First-principles data

formula  symmetry  case  observed  theory  remark  result
Au2Nb  P6/mmm, #191  -  -  DFT-PBEsol  -  formation energy -0.20 eV per atom
AlZr5  Cmmm, #65  -  -  hybrid DFT (HSE06)  -  density of states within about 0.4 eV of the Fermi level 0.832 states/eV per atom; shear modulus (Hill average) 43.26 GPa; Young's modulus (Hill average) 113.2 GPa; highest zone-centre vibration of the computed cell 244.3 cm⁻¹; Poisson's ratio (Hill average) 0.309; longitudinal speed of sound in a polycrystal 5.051 km/s
Ag2GeS3  Cc, #9  ε_biax = +1% in the (010) plane  unstrained Ag2GeS3 (Cmc21): smallest direct gap = 2.13 eV (powder, UV-vis diffuse reflectance)  HSE03  -  theoretical smallest direct gap 1.356 eV
Ga2GeTe4  C2/m, #12  -  -  DFT (r2SCAN)  -  theoretical band gap 0.00 eV
CuGaHg2Te4  I-42m, #121  -  -  PET-OMat-S (machine-learned potential)  -  shear modulus (Hill average) 16.82 GPa; Young's modulus (Hill average) 44.12 GPa; elastic constant C11 52.69 GPa; elastic constant C12 30.87 GPa; elastic constant C13 33.15 GPa; elastic constant C33 51.68 GPa
AsBeK2PRb2  R3m, #160  -3% uniaxial deformation along [11-20]  -  r2SCAN0  -  theoretical band gap 2.33 eV
Ba2H4Pd  I4/mmm, #139  -  -  SevenNet-0 (machine-learned potential)  -  volume 18.9 Å³ per atom
diyttrium carbide electride  -  ε_biax = +1.6% in the (0001) plane  -  HSE12s  without LO-TO splitting  highest zone-center phonon frequency 385 cm⁻¹
ordered W0.5Mo0.5  Fd-3m, #227  -  -  hybrid DFT (HSE06)  doubtful: it includes the strain energy of another functional's geometry  energy relative to the Cmmm structure 5.01 meV/atom
AsBaNa  P4/nmm, #129  -  -  DFT (r2SCAN)  -  lattice constant a 4.775 Å; lattice constant c 7.963 Å; density 4.303 g/cm³; mean distance to the nearest neighbour 3.154 Å
monoclinic strontium carbide  -  -  a = 7.045, b = 4.468, c = 7.684 Å (powder X-ray diffraction, on the paper's own axes)  DFT (r2SCAN)  doubtful: two programs disagree under PBEsol  lattice constant c 7.719 Å
LaO6PbSb  P312, #149  under 15 GPa pressure  -  DD-r2SCANH  -  theoretical band gap 5.13 eV